Task: estimate the GGA-PBE result for cubic perovskite CaNbO3 in Pm-3m.
Answer: electronic density of states near the Fermi level (within about 0.2 eV) 0.237 states/eV per atom

Q: What does PBE+U give for ordered Cs$_{0.5}$Li$_{3.5}$FeO$_3$ in C2/m, No. 12?
A: The atomic volume is 13.4 Å³/atom.

Task: estimate the RPBE result for MnFe$_3$ in C2/m, No. 12.
Answer: electronic density of states near the Fermi level (within about 0.4 eV) 1.083 states/eV per atom and largest on-site spin moment 2.033 Bohr magnetons

Task: estimate the GFN1-xTB (tight binding) result for ordered Sn$_{0.125}$Ge$_{0.25}$Si$_{0.625}$ in P3m1, No. 156 (+0.8% biaxial strain in the (0001) plane).
Answer: calculated bandgap energy 0.00 eV

Experiment gives As2O3 (monoclinic, P21/c) a band gap of 4.0 eV.
Task: estimate the PBE0 result for arsenic trioxide (As$_2$O$_3$) in Pccn, No. 56.
Answer: calculated minimum direct band gap 4.801 eV

Task: estimate the GGA-PBE result for ordered Cd$_{0.5}$Zn$_{0.5}$O in P3m1, No. 156 (+3% biaxial strain in the (0001) plane).
Answer: frequency of the lowest Γ-point optical mode (negative values denote imaginary frequencies) 73.35 cm⁻¹

Task: estimate the GGA-PBEsol result for tantalum nitride (TaN) in P6$_3$/mmc, No. 194 (-1.5% biaxial strain in the (11-20) plane, other dimensions held).
Answer: electronic density of states near the Fermi level (within about 0.2 eV) 0.164 states/eV per atom and avg. Fermi velocity v$_F$ 4.428 10⁵ m/s

Task: estimate the HSE result for Zn$_3$GeO$_4$ in Cm, No. 8 (at 8 GPa).
Answer: calculated minimum direct band gap 2.575 eV

Task: estimate the GGA-PBE result for NiCu$_3$ in Pmmm, No. 47 (remark: doubtful).
Answer: electronic density of states near the Fermi level (within about 0.2 eV) 0.522 states/eV per atom

Task: estimate the LDA result for Sc2Ge2Te5 in P-3m1.
Answer: m$_e$* 0.48 m_0

Q: What does r²SCAN give for Co$_4$B$_3$ in C2/c, No. 15?
A: The total magnetic moment per atom is 0.54 Bohr magnetons per atom.

Task: estimate the GGA-PBE result for InGaAlAs$_3$ in P3m1, No. 156 (-3% biaxial strain in the (0001) plane).
Answer: atomic volume 24.4 Å³/atom

Task: estimate the GGA-PBE result for RuNiGe$_2$ in P4/mmm, No. 123 (-1.5% biaxial strain in the (001) plane).
Answer: lattice strain Δd/d$_0$ of the (001) planes 1.921 %

When NbAs (I41md) is measured, the highest zone-centre phonon is 268.2 cm⁻¹ (non-centrosymmetric body-centred tetragonal (NbAs type), single crystal, 300 K, polarized micro-Raman).
Task: estimate the GGA-PBE result for NbAs in I41md (remark: without LO-TO splitting).
Answer: maximum zone-center phonon frequency (no LO-TO splitting) 257 cm⁻¹

Q: What does GGA-PBEsol give for Mg$_3$S$_2$Se in I4/mmm, No. 139?
A: The frequency of the lowest Γ-point optical mode (negative values denote imaginary frequencies) is 89.66 cm⁻¹.

Q: What does PET-OMat-S (machine-learned potential) give for Co$_2$TaO$_4$ in Imma, No. 74?
A: The Voigt–Reuss–Hill shear modulus is 55.60 GPa, the E$_{VRH}$ is 147.7 GPa, the Poisson's ratio (Voigt–Reuss–Hill average) is 0.328, the v$_L$ (polycrystal) is 5.419 km/s, the transverse elastic wave velocity in the polycrystal is 2.739 km/s and the θ$_D$^el is 403.7 K.

Task: estimate the r²SCAN result for Mg2NiCd2Zn in F222 (+1% uniaxial strain along [100]).
Answer: longest Cd–X distance (X = first-shell neighbor) 3.527 Å and average transverse strain -0.322 %

Q: What does r²SCAN give for GeSi$_2$ in P3m1, No. 156 (-1% uniaxial strain along [0001])?
A: The calculated bandgap energy is 0.68 eV.

Q: What does GGA-PBE give for K$_6$ZnTe$_4$ in P6$_3$mc, No. 186 (-2% biaxial strain in the (0001) plane)?
A: The m$_e$* is 0.27 m_0.

Q: What does PET-MAD-S 1.6+D3(BJ) (machine-learned potential) give for Bi4S3Te3 in R3m (-1% uniaxial strain along [1-100])?
A: The atomic volume is 29.9 Å³/atom.

Q: What does EAM (force field) give for sigma-Ta$_2$Al in P4$_2$/mnm, No. 136 (-1% uniaxial strain along [110])?
A: The atomic volume is 18.1 Å³/atom.

Q: What does MACE-MPA-0 (machine-learned potential) give for Sc2AuZnGe2 in Pmm2?
A: The frequency of the lowest Γ-point optical mode (negative values denote imaginary frequencies) is 38.24 cm⁻¹.

Task: estimate the r²SCAN+rVV10 result for Li$_2$PdIn in F$\bar{4}$3m, No. 216.
Answer: atomic volume 15.9 Å³/atom

Q: What does GFN1-xTB (tight binding) give for ordered In$_{0.2}$Ga$_{0.8}$As in R3m, No. 160?
A: The atomic volume is 24.3 Å³/atom.

Q: What does GGA-PBE give for ordered Sn$_{0.2}$Si$_{0.8}$C in P3m1, No. 156?
A: The cell parameter a is 3.193 Å, the cell parameter along the c axis is 13.14 Å, the ρ is 4.166 g/cm3, the average nearest-neighbour interatomic distance is 1.909 Å, the minimum distance from Sn to its nearest neighbors is 2.067 Å and the longest Sn–X distance (X = first-shell neighbor) is 2.213 Å.

As measured, GdN (Fm-3m) has a density of 9.1 g/cm³ (cubic, theoretical density) and a = 4.998 Å (rocksalt).
Q: What does GGA-PBEsol give for gadolinium nitride (GdN) in Fm$\bar{3}$m, No. 225?
A: The ρ is 9.525 g/cm3, the average nearest-neighbour interatomic distance is 2.462 Å, the cell parameter a is 4.925 Å and the avg. NN distance at the Gd site (6 neighbors) is 2.462 Å.

Q: What does GGA-PBEsol give for orthorhombic barium metaplumbate (started as Imma)?
A: The enthalpy of formation is -1.79 eV per atom.

Task: estimate the GGA-PBEsol result for fluorite-type nickel disilicide (at 8 GPa) (remark: without LO-TO splitting).
Answer: maximum zone-center phonon frequency (no LO-TO splitting) 359 cm⁻¹

Task: estimate the GGA-PBE result for Fe$_2$CoNi in P2/m, No. 10 (-0.8% biaxial strain in the (100) plane).
Answer: total magnetic moment per atom 1.91 Bohr magnetons per atom

Q: What does GGA-PBE give for HfSn$_3$Se$_8$ in I$\bar{4}$2m, No. 121 (+1.5% biaxial strain in the (001) plane)?
A: The electronic density of states near the Fermi level (within about 0.4 eV) is 0.373 states/eV per atom, the strain energy per atom is 4.005 meV/atom and the average in-plane stress (tensile positive) is 1.408 GPa.

Q: What does GGA-PBE give for LaLuNb$_2$O$_8$ in C2, No. 5 (remark: doubtful)?
A: The orientationally averaged effective hole mass (harmonic average) is 1.753 m_0.

Q: What does MACE-MPA-0 (machine-learned potential) give for RuCoIrSi$_6$ in I4mm, No. 107?
A: The elastic stiffness constant C$_{44}$ is 62.84 GPa.